First-principles data

Formula & Symmetry & System & Functional & Remark & Result & experiment \\
\hline
triclinic Sn$_5$Co$_4$ & P$\bar{1}$ & - & r2SCAN meta-GGA & - & mean atomic volume 24.7 Å³ per atom & - \\
FeGe2 & Fm-3m & - & PBEsol+DMFT at 600 K with a fixed double counting, paramagnetic & - & DMFT gap in the paramagnetic phase 0.0 eV; m*/m$_{band}$ (DMFT) 1.91; γ$_{DMFT}$ per f.u. 14.8 mJ/(mol K²); max. local √⟨m_z²⟩ (DMFT) 1.88 μB; maximum single-axis long-lived local moment of the paramagnetic phase from DMFT 0.92 μB & FeGe2 (I4/mcm): band gap = 0 eV (metallic, no gap) \\
triclinic Ni$_2$Gd$_2$O$_5$ & P$\bar{1}$ & - & r2SCAN+U & - & formation energy per atom -2.56 eV atom⁻¹ & - \\
cubic Mn$_3$Ac$_2$O$_9$ & I23 & - & r2SCAN meta-GGA & - & ρ 6.95 g/cm^3; signed distance to the hull of all other phases (positive above) -11 meV per atom; cohesive energy per atom 5.71 eV atom⁻¹ & - \\
Sr2CoSe4 & P21/c & - & r2SCAN meta-GGA & the magnetic order is undecided & net magnetic moment μ 0.03 μ_B/atom & - \\
triclinic Mo$_2$WO$_7$ & P$\bar{1}$ & - & r2SCAN+rVV10 & the magnetic order is undecided & maximum local magnetic moment 0.16 μB; net magnetization 0.00 T; unsigned degree of spin polarisation at E$_F$ 0.00 %; energy by which FM order is favored over the best competing order -1 meV per magnetic atom & - \\
TiTaS6 & P-1 & - & r2SCAN meta-GGA & - & maximum local magnetic moment 0.36 μB; net magnetization 0.00 T; energy by which FM order is favored over the best competing order -27 meV per magnetic atom & - \\
MnPd2Zn & Pmma & - & r2SCAN meta-GGA & - & net magnetic moment μ 0.00 μ_B/atom & - \\
TcN & Pm-3m & - & r2SCAN meta-GGA & - & formation energy per atom -0.10 eV atom⁻¹ & - \\
triclinic AlSr$_2$S$_3$ & P$\bar{1}$ & - & r2SCAN meta-GGA & - & mean atomic volume 27.6 Å³ per atom & - \\
tetragonal RuFeMn$_2$ & P4/mmm & (221)-oriented surface & r2SCAN meta-GGA & - & surface energy per unit area 2.25 J/m2 & - \\
FeNiAs & P4/nmm & double counting: fixed, bands: r2scan, kelvin: 600 & r2SCAN+DMFT at 600 K with a fixed double counting, paramagnetic & - & DMFT gap in the paramagnetic phase 0.0 eV; maximum single-axis long-lived local moment of the paramagnetic phase from DMFT 1.06 μB; max. local √⟨m_z²⟩ (DMFT) 1.97 μB & - \\
Ca2SnPF3 & Pmmn & - & r2SCAN meta-GGA & - & formation energy per atom -2.87 eV atom⁻¹ & - \\
monoclinic In$_2$Ge$_3$Sb$_2$ & Pm & - & r2SCAN+rVV10 & - & mean atomic volume 29.5 Å³ per atom & - \\
tetragonal Bi$_3$O$_2$Se$_3$ & I4/mmm & - & r2SCAN+D4 & - & net magnetic moment μ 0.00 μ_B/atom & - \\
monoclinic MoGe$_3$P$_5$ & P2$_1$/m & - & r2SCAN+rVV10 & - & mean atomic volume 19.9 Å³ per atom & - \\
trigonal arsenic tritelluride & P3$_1$ & (01$\bar{1}$3)-oriented surface & r2SCAN+rVV10 & - & surface energy per unit area 0.32 J/m2 & - \\
orthorhombic BaPoO$_3$ & Imma & - & r2SCAN meta-GGA & - & mean atomic volume 17.0 Å³ per atom & - \\
Ir2FeGa & P4/mcc & - & r2SCAN meta-GGA & - & formation energy per atom -0.33 eV atom⁻¹ & - \\
Ga2O3 & Im-3m & - & r2SCAN meta-GGA & - & high-frequency dielectric constant ε$_∞$ (r2SCAN) 3.75 & Ga2O3 (C2/m): electronic permittivity = 3.7 (from n squared) \\
rhombohedral In$_{33}$As$_{28}$S$_7$ & R3 & - & r2SCAN+rVV10 & - & Young's modulus E 59 GPa & - \\
FeSnSe3 & P-1 & - & HSE06+D3 & - & net magnetic moment μ 0.00 μ_B/atom & - \\
monoclinic Ni$_3$CoScAs$_4$ & P2$_1$/m & - & r2SCAN+rVV10 & - & formation energy per atom -0.50 eV atom⁻¹ & - \\
orthorhombic ReZr$_2$B$_3$ & Cmcm & - & r2SCAN meta-GGA & - & net magnetic moment μ 0.00 μ_B/atom & - \\
hexagonal Be$_4$VNb$_3$B$_4$ & P$\bar{6}$m2 & (10$\bar{1}$1)-oriented surface & r2SCAN meta-GGA & - & surface energy per unit area 3.60 J/m2 & - \\
hexagonal Mg$_2$TiCN$_4$ & P6$_3$/mmc & - & r2SCAN+rVV10 & - & net magnetic moment μ 0.00 μ_B/atom & - \\
GaSe & Pa-3 & (210) surface & r2SCAN+rVV10 & perhaps lowered by a distortion & surface energy per unit area 0.33 J/m2 & - \\
triclinic Mo$_2$AlFeNa$_2$O$_{10}$ & P$\bar{1}$ & - & r2SCAN+U & - & bulk modulus K 66 GPa & - \\
cubic Al$_2$Os$_3$ReTa$_2$ & Pn$\bar{3}$m & - & r2SCAN meta-GGA & - & formation energy per atom -0.55 eV atom⁻¹ & - \\
CrB-type scandium monosilicide & - & - & r2SCAN meta-GGA & - & formation energy per atom -0.87 eV atom⁻¹ & - \\
trigonal RuMg$_2$SrH$_8$ & P$\bar{3}$m1 & - & HSE06 hybrid DFT & - & computed minimum direct band gap 4.30 eV & - \\
cubic SnIrCo$_2$ & F$\bar{4}$3m & - & r2SCAN meta-GGA & - & maximum local magnetic moment 1.90 μB; net magnetization 0.71 T; unsigned degree of spin polarisation at E$_F$ 41 % & - \\